Calculated properties

| compound | symmetry | theory | result | experiment |
|---|---|---|---|---|
| sodium metaniobate (NaNbO3) | C2/c | r²SCAN | density 3.937 g/cm³; average nearest-neighbor distance 1.991 Å; lattice parameter a 5.560 Å; cell length b 9.013 Å; cell length c 11.06 Å; interaxial angle β in the conventional cell 93.91 ° | NaNbO3 (orthorhombic, Pbcm): density = 4.55 g/cm³ |
| ordered Al0.5In1.5O3 | R3 | GGA-PBE | density 6.485 g/cm³; average nearest-neighbor distance 2.017 Å; lattice parameter a 5.392 Å; cell length c 14.26 Å; mean nearest-neighbour (NN) distance of indium for a coordination number of 6 2.219 Å; mean nearest-neighbour (NN) distance of aluminum for a coordination number of 6 1.969 Å | - |
| Bi2Sb2STeSe4 | Pm | PBE+D3(BJ) | density 6.791 g/cm³; average nearest-neighbor distance 2.830 Å; lattice parameter a 7.112 Å; cell length b 4.096 Å; cell length c 9.849 Å; interaxial angle β in the conventional cell 104.3 ° | - |
| ZrVCo2Si2 | Pmn21 | GGA-PBE | density 6.502 g/cm³; average nearest-neighbor distance 2.393 Å; lattice parameter a 3.695 Å; cell length b 6.226 Å; cell length c 7.019 Å; mean nearest-neighbour (NN) distance of zirconium for a coordination number of 11 2.765 Å | - |
| Sn3Ge3Se3Te2S | Amm2 | GGA-PBEsol | density 5.988 g/cm³; average nearest-neighbor distance 2.720 Å; lattice parameter a 5.859 Å; cell length b 5.875 Å; cell length c 17.69 Å; mean nearest-neighbour (NN) distance of tellurium for a coordination number of 6 2.981 Å | - |
| Y4O4Br3Cl | I4mm | GGA-PBE | density 4.295 g/cm³; average nearest-neighbor distance 2.543 Å; lattice parameter a 5.426 Å; cell length c 18.25 Å; mean nearest-neighbour (NN) distance of chlorine for a coordination number of 18 3.767 Å; mean nearest-neighbour (NN) distance of bromine for a coordination number of 18 3.819 Å | - |
| MgTi2O4 | Cmcm | GGA-PBE | density 4.373 g/cm³; average nearest-neighbor distance 2.041 Å; lattice parameter a 2.899 Å; cell length b 9.627 Å; cell length c 10.02 Å; mean nearest-neighbour (NN) distance of magnesium for a coordination number of 6 2.173 Å | MgTi2O4 (spinel, Fd-3m): density = 4.05 g/cm³ (pycnometry) |
| AlV3 intermetallic | Fm-3m | GGA-PBEsol | density 5.563 g/cm³; average nearest-neighbor distance 2.593 Å; lattice parameter a 5.988 Å; mean nearest-neighbour (NN) distance of vanadium for a coordination number of 8 2.593 Å | a = 6.144 Å (D03 (pseudo-Heusler), synchrotron x-ray diffraction) |
| BaSrHf2O6 | Fm-3m | GGA-PBE | density 7.782 g/cm³; average nearest-neighbor distance 2.256 Å; lattice parameter a 8.333 Å; mean nearest-neighbour (NN) distance of hafnium for a coordination number of 6 2.083 Å | - |
| ordered Ge0.5Sn0.25Si0.25O2 | P1 | GGA-PBEsol | density 3.399 g/cm³; average nearest-neighbor distance 1.717 Å; lattice parameter a 5.168 Å; cell length b 5.212 Å; cell length c 8.746 Å; mean nearest-neighbour (NN) distance of silicon for a coordination number of 4 1.632 Å | - |
| PdCuSn2 intermetallic | R3 | r²SCAN | density 8.680 g/cm³; average nearest-neighbor distance 2.640 Å; lattice parameter a 7.136 Å; cell length c 15.90 Å; mean nearest-neighbour (NN) distance of palladium for a coordination number of 8 2.718 Å | - |
| SnSi2O6 | C222 | GGA-PBEsol | density 3.058 g/cm³; average nearest-neighbor distance 1.661 Å; lattice parameter a 5.240 Å; cell length b 9.542 Å; cell length c 5.883 Å; mean nearest-neighbour (NN) distance of silicon for a coordination number of 4 1.628 Å | - |